DFT results

* SnGeS2 in Pmc21, sheet, 1 layer: rev-vdW-DF2 (remark: doubtful) electron affinity χ 3.71 eV
* B1 scandium mononitride, (001) slab, thickness t = 6.8 Å: WC electron affinity χ 3.41 eV
* orthorhombic boron nitride (BN) in Fmm2, 2D form, 5 ML: rev-vdW-DF2 electron affinity χ 1.76 eV [experiment: BN (cubic, F-43m): electron affinity = -0.3 eV]
* cubic lithium arsenide (Li<sub>3</sub>As) in Fm-3m, (110) slab, thickness t = 19.5 Å: PBE electron affinity χ 2.74 eV
* zinc-blende boron phosphide, (110) slab, thickness t = 7.9 Å: HSE06 electron affinity χ 4.85 eV
* wurtzite silver(I) bromide, (11-20) slab, thickness t = 17.4 Å: LDA electron affinity χ 5.08 eV [experiment: AgBr (Fm-3m): electron affinity = 3.5 eV]
* monoclinic SnPtS<sub>4</sub> in C2/m, 2D form, 2 ML: PBE+D3(BJ) electron affinity χ 4.98 eV
* wolframite-type zinc tungstate, (001) slab, thickness t = 10.0 Å: LDA electron affinity χ 4.97 eV
* rock-salt LiCl in Fm-3m, (110) surface, 19.7 Å film: PBEsol electron affinity χ 1.47 eV
* orthorhombic Ga<sub>3</sub>NAs<sub>2</sub> in Imm2, (100) slab, thickness t = 5.6 Å: PBEsol electron affinity χ 4.58 eV
* rhombohedral ordered In<sub>0.25</sub>Ga<sub>0.25</sub>Al<sub>0.5</sub>P in R3m, (11-20) slab, thickness t = 7.9 Å: r2SCAN electron affinity χ 4.15 eV
* orthorhombic La<sub>4</sub>N<sub>2</sub>S<sub>3</sub> in Pnnm, (100) slab, thickness t = 6.8 Å: LDA (remark: doubtful: the cells may differ in a second way, such as a distortion that only some of them made, so their differences needn't come from the stated change) electron affinity χ 3.53 eV
* tetragonal ordered Hf<sub>0.5</sub>Ti<sub>0.5</sub>O<sub>2</sub> in P-42<sub>1</sub>m, (001) slab, thickness t = 6.2 Å: PBEsol electron affinity χ 3.92 eV
* antifluorite sodium selenide, (110) slab, thickness t = 9.7 Å: PBE electron affinity χ 2.59 eV
* orthorhombic ordered Ge<sub>0.5</sub>Sn<sub>0.5</sub>O<sub>2</sub> in Cmmm, (010) slab, thickness t = 10.0 Å: rev-vdW-DF2 electron affinity χ 6.34 eV
* Sn2Si3C4Ge in P3m1, (11-20) surface, 3.4 Å film: revPBE electron affinity χ 3.60 eV
* vacancy-ordered double perovskite rubidium hexachlorotellurate in Fm-3m, (111) slab, thickness t = 18.3 Å: LAK electron affinity χ 3.36 eV
* orthorhombic ordered Sn<sub>0.5</sub>Ge<sub>0.5</sub> in Pmm2, (100) slab, H-capped slab of thickness 6.6 Å: PBE electron affinity χ 3.83 eV
* orthorhombic Si<sub>3</sub>GeSn<sub>2</sub> in Imm2, (100) slab, H-capped slab of thickness 8.2 Å: PW91 electron affinity χ 3.48 eV
* monoclinic ordered In<sub>0.5</sub>Ga<sub>0.25</sub>Al<sub>0.25</sub>N in Cm, (010) slab, thickness t = 5.0 Å: AM05 electron affinity χ 4.42 eV
* monoclinic W<sub>2</sub>MoS<sub>3</sub>Se<sub>3</sub> in Cm, 2D form, number of layers: 1: r²SCAN+rVV10 (remark: doubtful) electron affinity χ 3.95 eV
* monoclinic indium monoselenide in C2/m, 2D form, 4 ML: HSE06@PBE electron affinity χ 3.94 eV [experiment: InSe (layered, R3m): electron affinity = 4.45 eV (few layers)]
* tetragonal zirconium oxide (ZrO<sub>2</sub>) in P4<sub>2</sub>/nmc, (100) slab, thickness t = 5.4 Å: r2SCAN electron affinity χ 2.05 eV [experiment: ZrO2 (phase not stated): electron affinity = 2.07 eV]
* NiGa2Se4 in I-42m, (101) surface, 9.8 Å film: PBE electron affinity χ 5.42 eV